First-principles data

Formula & Space group & Method & Result & experimental value \\
\hline
Sr2Co2O5 & Ima2 & B3LYP & G$_{iso}$ 46.1 GPa; isotropic modulus of elasticity E 117 GPa; orientation-averaged Poisson's ratio 0.272; elastic constant C$_{11}$ 121 GPa; elastic constant C$_{12}$ 63.6 GPa; elastic constant C$_{13}$ 54.7 GPa & - \\
Ca5(BO3)3F & Cm & revPBE & theoretical direct band gap 4.32 eV & - \\
Pb3(B3O7)(NO3) & Pnma & optB86b-vdW & lattice parameter a 10.365 Å; b-axis lattice constant 8.044 Å; unit-cell parameter c 11.080 Å & a = 10.348, b = 7.891, c = 11.212 Å (293 K, diffraction, on the paper's own axes) \\
zincblende indium monophosphide & - & revPBE+D3 & elastic constant C$_{33}$ 91.7 GPa; elastic constant C$_{44}$ 41.7 GPa; elastic constant C$_{66}$ 41.7 GPa & C44 = 45.6 GPa (zincblende, 300 K) \\
Sr(NO$_{3}$)$_{2}$ (strontium dinitrate) & No. 205 & revPBE+D3 & lattice parameter a 7.902 Å & a = 7.83 Å (G2_1 type, cubic) \\
α-caesium antimony chloride & No. 150 & HSE06+D3 & theoretical direct band gap 2.99 eV & Cs3Sb2Cl9 (orthorhombic beta phase, Pnma): optical gap = 2.98 eV (UV-vis diffuse reflectance) \\
A15 vanadium-gallium & - & B3LYP & cell volume per atom 14.9 Å^3/atom & - \\
erlichmanite (osmium(IV) sulfide) & - & OFR2 & lattice parameter a 5.629 Å & a = 5.63 Å (C2 (pyrite type), diffraction) \\
lacunar spinel GaNb$_{4}$S$_{8}$ & - & AM05 & lattice parameter a 9.933 Å & a = 9.985 Å (293 K, diffraction) \\
CdI2-type titanium(II) chloride & - & r²SCAN0 & m$_{spin}$(Ti) 1.57 μB & - \\
LaRh & Cmcm & DFT (r2SCAN) & cell volume per atom 23.6 Å^3/atom & - \\
Hg7InS6Cl5 & P-1 & hybrid DFT (HSE06) & theoretical band gap 2.57 eV & Hg7InS6Cl5 (triclinic): band gap = 2.54 eV \\